RPBE run on Zn15PtTe16 [I-42m, No. 121] (remark: relaxed again to a volume 9% larger than its try's) finished: ΔE_H (RPBE) = 0.03 eV
r2SCAN+rVV10 run on MgZnSi2As4 [I-4, No. 82] finished: calculated band gap Eg = 1.42 eV
DFT-r2SCAN run on ordered Hf0.75Ti0.25 [P-6m2, No. 187] finished: theoretical density = 11.48 g cm⁻³, energy above the convex hull of competing phases = 45 meV/atom, cohesion energy = 5.95 eV atom⁻¹, DOS at the Fermi level = 0.67 per eV per atom
DFT-r2SCAN run on Mg3Si2 [P4/mbm, No. 127], (211)-oriented surface finished: surface energy = 0.87 J m-2
DFT-r2SCAN run on Hf3ZnC2Bi [P2/m, No. 10] finished: E_form = -0.72 eV atom⁻¹
DFT-r2SCAN run on Nb3Re2Sb2 [I4/mmm, No. 139] finished: magnetic moment per atom = 0.00 μB/atom
r2SCAN+U run on Ag12Mo4O17 [P2/m], element: O finished: surface oxygen vacancy formation energy = -0.12 eV
DFT-HSE06 run on rhombohedral LaGaO3 finished: calculated smallest valence-to-conduction band separation at the same k-point = 5.63 eV, theoretical density = 7.26 g cm⁻³; vs experiment: LaGaO3 (Pnma): band gap 4.4 eV; LaGaO3 (perovskite, Pnma): density 7.208 g/cm³ (from unit-cell volume)
G0W0 from r2SCAN (with r2SCAN's spin-orbit coupling added) run on MgGa2O4 [Pnma] finished: calculated min. direct gap (G0W0, incl. SOC) = 5.77 eV, calculated minimum direct gap minus fundamental gap from G0W0 with spin-orbit coupling = 0.13 eV
DFT-r2SCAN run on Gd4Cr4SiO20 [I41/a] finished: mean atomic volume = 12.4 Å3/atom
DFT-HSE06 run on Rb6In2NHS5 [P1] finished: calculated band gap Eg = 3.10 eV
DFT-r2SCAN run on Ho2Hf2O7 pyrochlore (remark: 4f moments left out) finished: magnetic moment per atom = 0.00 μB/atom
r2SCAN (on a learned potential's structures, which DFT didn't relax again where its forces were small, with any size correction from that potential's own relaxations) run on Ca3Al2Te2O12 [P1, No. 1], ion: Cu, by: interstitial, directions: 1 finished: interstitial Cu migration barrier along the lowest-energy path = 4.12 eV
DFT-r2SCAN run on LiHf2N3 [P-3m1, No. 164] finished: bulk modulus B0 = 148 GPa
r2SCAN+rVV10 run on RbGa2Al5O2N6 [Cmc21] finished: shear modulus of elasticity = 86 GPa, E = 212 GPa
DFT-r2SCAN run on ordered Hg0.5Cd0.5O [R-3m, No. 166], (11-20)-oriented surface finished: surface energy = 0.57 J m-2
DD-r2SCANH with spin-orbit coupling run on NaBiSe2 [R-3m, No. 166] finished: calculated band gap Eg = 1.26 eV
DFT-r2SCAN run on Ta2WC3 [P-6m2, No. 187], (20-23)-oriented surface finished: surface energy = 2.92 J m-2
r2SCAN+rVV10 run on Bi2S3 [Fddd, No. 70] finished: shear modulus of elasticity = 19 GPa, E = 47 GPa; vs experiment: Bi2S3 (Pnma): Young's modulus 41.5 GPa
r2SCAN+rVV10 run on Na2Cr2O7 [P-3, No. 147] finished: magnetic moment per atom = 0.00 μB/atom
r2SCAN+rVV10 run on CaPb2Y7Bi6Te24 [R3m, No. 160] finished: theoretical density = 6.46 g cm⁻³, cohesion energy = 3.75 eV atom⁻¹, DOS at the Fermi level = 0.451 per eV per atom
DFT-r2SCAN run on Cr2Ti2N5 [C2/m] finished: theoretical density = 5.08 g cm⁻³, energy above the convex hull of competing phases = 129 meV/atom, cohesion energy = 5.62 eV atom⁻¹
DFT-r2SCAN run on lime (CaO), treated as non-magnetic finished: theoretical density = 3.39 g cm⁻³, cohesion energy = 5.68 eV atom⁻¹; vs experiment: CaO (Fm-3m): cohesive energy 1061 kJ/mol; CaO (rock salt, Fm-3m): density 3.3453 g/cm³ (299 K, X-ray density)
r2SCANh run on BaCa11C24 [Pm, No. 6] finished: E_form = -0.13 eV atom⁻¹
r2SCAN+rVV10 run on Cr2Ge3O12 [I-4, No. 82] finished: magnetic moment per atom = 0.00 μB/atom
DFT-r2SCAN run on Be4ThN4 [I41/amd, No. 141] finished: mean atomic volume = 9.6 Å3/atom
r2SCAN+rVV10 run on CuIn5Al4F30 [P-1, No. 2] finished: magnetic moment per atom = 0.00 μB/atom
DFT-r2SCAN run on TaCoNi2 [Pmmn, No. 59], (012)-oriented surface finished: surface energy = 2.80 J m-2
DFT-r2SCAN run on GeAs [C2/m, No. 12] finished: E_form = -0.05 eV atom⁻¹
DFT-r2SCAN run on K2LiVO4 [C2/m] finished: electron self-trapping energy = 0.95 eV, electron polaron level below the CBM = 2.10 eV, depth of the small electron polaron state localised on vanadium = 2.10 eV
DFT-r2SCAN run on KSc3Hf2N6 [P-3m1, No. 164] finished: theoretical density = 6.76 g cm⁻³, energy above the convex hull of competing phases = -1 meV/atom, cohesion energy = 6.43 eV atom⁻¹
r2SCAN+U ΔSCF, scaled to measurement run on Rb5Gd2Sc3O10 [P2/c] finished: estimated E_abs (Ce³⁺, lowest 4f→5d) = 1.90 eV